formula	space group	case	theory	result	expt.
InAlN2 (indium aluminum nitride)	R3m	+1.6% biaxial strain parallel to (0001)	DFT-PBE	hole mass (harmonic mean over directions) 0.331 m_e	-
InBNP	P3m1	-	PET-OMAD-S (machine-learned potential)	bulk modulus 131 GPa	-
NaNSiO	R3m	-	DFT (r2SCAN)	calculated smallest direct gap 0.264 eV	-
inverse perovskite Sc3InC	-	constrained to the Sc3AlC lattice	DFT (r2SCAN)	density of states within about 0.2 eV of the Fermi level 0.100 states/eV per atom	-
tetragonal thallium indium selenide	I4/mcm	-	DFT (LDA)	volume 25.7 Å³ per atom	volume = 27.77 Å³/atom (diffraction)
lanthanum hexaboride	Pm-3m	-	PW91	density of states within about 0.2 eV of the Fermi level 0.132 states/eV per atom	-
hexagonal titanium diboride	-	+1% biaxial strain parallel to (0001)	DFT-PBEsol	density of states within about 0.2 eV of the Fermi level 0.128 states/eV per atom; Drude plasma energy (mean over directions) 3.389 eV; Drude plasma energy (along c) 3.288 eV; resistivity times mean free path, ρλ (mean over directions) 25.53 10⁻¹⁶ Ω m²; resistivity times mean free path, ρλ (in the basal plane) 24.66 10⁻¹⁶ Ω m²; resistivity times mean free path, ρλ (along c) 27.48 10⁻¹⁶ Ω m²	-
cubic Laves phase ZrW2	-	-	DFT-PBE	volume 18.7 Å³ per atom	volume = 18.40 Å³/atom (diffraction)
NbC	Pm-3m	-	DFT-PBEsol	density of states within about 0.2 eV of the Fermi level 1.036 states/eV per atom; elastic constant C11 297.2 GPa; elastic constant C12 182.2 GPa; elastic constant C44 -1.60 GPa	-
In4P3Sb	I-42m	-	DFT (LDA)	volume 26.6 Å³ per atom	-
Ta	Im-3m	+1% biaxial strain in the (001) plane	DFT (r2SCAN)	resistivity times mean free path, ρλ (in the basal plane) 4.464 10⁻¹⁶ Ω m²; resistivity times mean free path, ρλ (along c) 4.215 10⁻¹⁶ Ω m²; energy relative to the unstrained cell 3.020 meV/atom; mean in-plane stress, positive in tension 2.578 GPa	-
3R-LaCuO2	-	-	DFT-PBEsol	shear modulus (Hill average) 26.90 GPa; Young's modulus (Hill average) 74.61 GPa; elastic constant C11 164.9 GPa; elastic constant C12 71.07 GPa; elastic constant C13 79.58 GPa	-